First-principles data

With PBE+D3(BJ), we obtain for NbGaS₄ (P2/m) ((100)-plane biaxial strain: -0.5%) a lattice parameter a of 5.529 Å, a length of lattice vector b of 3.404 Å, a cell length c of 6.150 Å, a volumetric mass density of 4.177 g/cc, an average nearest-neighbor distance of 2.409 Å and a shortest Ga–neighbor distance in the first coordination shell of 2.383 Å. Calculations on Ru₃PbO₈ (C2/m) (uniaxial strain ∥ [001]: -3%) with GGA-PBEsol yield a lattice parameter a of 9.230 Å, a length of lattice vector b of 6.473 Å, a cell length c of 4.522 Å, a volumetric mass density of 7.848 g/cc, an average nearest-neighbor distance of 1.953 Å and a shortest O–neighbor distance in the first coordination shell of 1.903 Å. Calculations on CdCo7O8 (Cm) with PBE+U yield a lattice parameter a of 11.46 Å, a length of lattice vector b of 6.641 Å, a cell length c of 5.336 Å and a cell angle beta (conventional cell) of 90.00 °. With r²SCAN, we obtain for ferroelectric LiNbO3 (R3c) (-1% uniaxial strain along [1-100]) a lattice parameter a of 5.102 Å, a cell length c of 13.92 Å, a volumetric mass density of 4.666 g/cc, an average nearest-neighbor distance of 1.908 Å, a shortest O–neighbor distance in the first coordination shell of 1.873 Å and a longest O bond length in the first coordination shell of 2.252 Å. Experiment gives unstrained LiNbO3 (R3c) a density of 4.6 g/cm³. Experiment gives unstrained LiNbO3 (ferroelectric rhombohedral, R3c) a = 5.149, c = 13.862 Å (hexagonal setting, X-ray powder diffraction).